First-principles data

V₃S₅Se in P3m1, no. 156; r²SCAN+D3(BJ) (remark: without LO-TO splitting); highest-frequency Γ mode without LO–TO splitting: 442 cm⁻¹
NaAg₄Br₅ in I4/mmm, no. 139, (001) biaxial strain, ε = -1.6%; r2SCAN; volume: 24 Å3/atom
Ga₃AlP₂Sb₂ in Cmm2, no. 35; PBEsol; bulk modulus B0: 65 GPa
SnSiO4 in Cmmm; GW (G0W0 from r²SCAN); calculated Eg (direct): 4.674 eV
Ta2TiGeSi5 in C2; r2SCAN; e-ph coupling constant: 0.305; electron mean free path (EMFP) at 300 K: 16.72 nm
chalcopyrite magnesium silicon nitride, P = 5 GPa; GW (G0W0 from HSE06); calculated Eg (direct): 5.446 eV; vs measured: MgSiN2 (Pna21): smallest direct gap = 6.35 eV (film, optical transmittance)
Mg2AlSi in Amm2; PBEsol; D(E) averaged from about 0.2 eV below to about 0.2 eV above EF: 0.275 states/eV per atom; average Fermi velocity: 7.719 10⁵ m/s; Hill-averaged shear modulus GH: 23.34 GPa; modulus of elasticity (Hill average): 61.60 GPa; direction-averaged ωp: 5.092 eV; direction-averaged ρλ: 16.73 10⁻¹⁶ Ω m²
Ga3BAs4 in P-4m2; r²SCAN0; calculated Eg: 2.1 eV